YSc2InN4(100) slab (I-4m2, #119), t_film = 6.9 Å by DFT-PBEsol => ionization energy 3.76 eV
ordered In0.6Al0.2Ga0.2As(010) slab (Cm, #8), t_film = 8.4 Å by DFT-PBEsol => ionization energy 5.03 eV
silver indium telluride (AgInTe2) (R3m, #160), (11-20) surface plane, t_film = 7.0 Å by DFT-PBEsol => ionization energy 5.01 eV
ordered Sn1.5Ge0.5C(11-20) slab (P3m1, #156), t_film = 7.5 Å by DFT-PBEsol => ionization energy 4.45 eV
ordered In0.8Ga0.2P0.6As0.4(11-20) slab (R3m, #160), t_film = 4.2 Å by PBE+D3 => ionization energy 5.31 eV
GeSi2(010) slab (Imm2, #44), 5.9 Å thick hydrogen-passivated film by DFT-r2SCAN => ionization energy 5.03 eV
rhombohedral sodium niobium oxide(11-20) slab (R3c, #161), t_film = 5.5 Å by DFT-PBEsol => ionization energy 5.80 eV
KCu3S2(100) slab (C2/m, #12), t_film = 19.8 Å by BLYP => ionization energy 3.04 eV
rhombohedral molybdenum(IV) sulfide, sheet, N = 2 layers by optB86b-vdW (remark: doubtful) => ionization energy 5.58 eV; vs measured: MoS2 (2H monolayer, P63/mmc): ionisation energy 6.02 eV (monolayer, UPS)
ferroelectric orthorhombic zirconium oxide(100) slab, t_film = 13.1 Å by rev-vdW-DF2 => ionization energy 7.49 eV
PbSn4Se5(110) slab (I4/mmm, #139), t_film = 12.0 Å by DFT (LDA) => ionization energy 4.30 eV
2H-silicon carbide(11-20) slab, 9.2 Å thick hydrogen-passivated film by DFT-PBEsol => ionization energy 5.07 eV
magnesia (MgO), (001) surface plane, t_film = 12.6 Å by DFT-PBEsol => ionization energy 5.26 eV; vs measured: MgO (Fm-3m): ionisation energy 6.7 eV (MIES)
ordered GaSe0.5S0.5 (R3m, #160), sheet, N = 3 layers by PBE+D3(BJ) (remark: doubtful) => ionization energy 5.90 eV
indium(III) antimonide (InSb), (110) surface plane, t_film = 11.6 Å by DFT-PBEsol => ionization energy 4.53 eV; vs measured: ionisation energy 4.77 eV (single crystal, (110) face, 300 K, p-type, 5e14 cm-3, photoelectric emission)
SiS2, sheet by DFT-PBE => ionization energy 6.61 eV